At the r2SCAN meta-GGA level, tetragonal BaCsP (#129) shows a volume of 44 Å³ per atom.

According to r2SCAN meta-GGA, rhombohedral BiCl6CsCu2 (#148) (-2% uniaxial deformation along [0001]) has a volume of 33 Å³ per atom.

At the MACE-MPA-0 (machine-learned potential) level, Ta2AsP (R3m) shows a volume of 16 Å³ per atom.

At the GGA-PBEsol level, monoclinic Br4I2Rb2Ti (#12) shows a volume of 34 Å³ per atom.

According to WC, rhombohedral Li7O6Ta (#146) (-2.4% uniaxial deformation along [0001]) has a volume of 9 Å³ per atom.

According to DFT-LDA, 3R-molybdenum(IV) selenide (#160) (biaxially strained by -1.2% in the (0001) plane) has a volume of 19 Å³ per atom.

At the vdW-DF-cx level, hexagonal Ag3B (#182) shows a volume of 15 Å³ per atom.

At the HSE12 level, orthorhombic CuIrMoW (#47) shows a volume of 14 Å³ per atom.

According to SevenNet-l3i5 (machine-learned potential), tetragonal CoGeTa (#129) has a volume of 14 Å³ per atom.

According to r2SCAN meta-GGA, orthorhombic AlAsGaSb (#25) has a volume of 26 Å³ per atom.

According to GGA-PBEsol, orthorhombic Mg2SiO4 (dimagnesium silicate) (#70) has a volume of 10 Å³ per atom. Experimentally, Mg2SiO4 (Pnma) has a volume of 10.37 Å³/atom (295 K, diffraction).

According to GFN1-xTB (tight binding), hexagonal Al3AsP2 (#186) has a volume of 21 Å³ per atom.

At the r2SCAN meta-GGA level, TaPd (P4/nmm) (+1.5% biaxial strain in the (001) plane) shows a volume of 17 Å³ per atom.

According to HSE06 hybrid DFT, monoclinic NbZr5 (#12) has a volume of 22 Å³ per atom.

At the HSE12s level, Cu2HfP2 (P-3m1) shows a volume of 16 Å³ per atom.

At the r2SCAN meta-GGA level, orthorhombic Hg2Sr (#65) (remark: doubtful: the cell's symmetry or starting geometry may have kept it from a lower structure) shows a volume of 29 Å³ per atom. In the lab, Hg2Sr (P6/mmm) shows a volume of 27.13 Å³/atom (diffraction).

At the optB88-vdW level, triclinic AlHSe (#1) shows a volume of 22 Å³ per atom.

According to DFT-LDA, rhombohedral BiGaGe (#166) has a volume of 28 Å³ per atom.

According to vdW-DF3-opt2, cubic AlPt2 (#225) has a volume of 16 Å³ per atom.

At the PET-OMAD-S (machine-learned potential) level, trigonal Al2Ru3Ti (#164) shows a volume of 13 Å³ per atom.

At the HSE12+SOC level, tetragonal As2CaCoRu (#119) (remark: doubtful: it relaxed to a cell whose proportions differ from the given one's by over 8%) shows a volume of 17 Å³ per atom.

According to HSE06 hybrid DFT, chalcopyrite cadmium germanium diarsenide has a volume of 25 Å³ per atom.

According to GGA-PBEsol, orthorhombic CaS2SeTeZn3 (#25) has a volume of 25 Å³ per atom.

According to r2SCAN meta-GGA, hexagonal CHf2Si (#194) has a volume of 15 Å³ per atom.

At the SCAN level, MgSn2S2Se (I4/mmm) shows a volume of 24 Å³ per atom.

At the HSE06 hybrid DFT level, Sn3PbSi2 (Imm2) shows a volume of 30 Å³ per atom.

At the GAM level, cubic InOSn3 (#221) (biaxially strained by -2% in the (001) plane) shows a volume of 24 Å³ per atom.

At the PET-OMAD-S (machine-learned potential) level, orthorhombic BiMg2SbSr (#63) shows a volume of 29 Å³ per atom.

According to HSE06 hybrid DFT, MgRhCuGa (F-43m) has a volume of 14 Å³ per atom.

According to AM05, cubic CuLaYZn (#216) has a volume of 22 Å³ per atom.

According to r2SCAN+D4, rhombohedral CsBrF6 (cesium hexafluorobromate(V)) (#166) (biaxially strained by +0.75% in the (11-20) plane) has a volume of 19 Å³ per atom. In the lab, unstrained CsBrF6 (R-3) shows a volume of 17.48 Å³/atom (diffraction).

According to r2SCAN meta-GGA, monoclinic HfMg2N4Zr (#10) has a volume of 11 Å³ per atom.